How well do first-principles methods describe In3S4 (Fd-3m)?

Lattice constant a. Calculations give 11.05 Å with r²SCAN and 10.99 Å with PBEsol. Measurements give 10.724 Å (diffraction).

Volume. Calculations give 24.11 Å³/atom with PET-MAD-S 1.6 (machine-learned potential), 23.77 Å³/atom with r²SCAN+rVV10, 25.32 Å³/atom with SevenNet-0 (machine-learned potential), 23.83 Å³/atom with HSE12s, 24.9 Å³/atom with PET-OMat-S (machine-learned potential), 23.71 Å³/atom with PBEsol, 23.78 Å³/atom with OFR2, 23.1 Å³/atom with LDA, 24.07 Å³/atom with HSE06, 24.1 Å³/atom with r²SCAN and 24.89 Å³/atom with rMS-RPBEl. Experiment gives 22.02 Å³/atom (diffraction).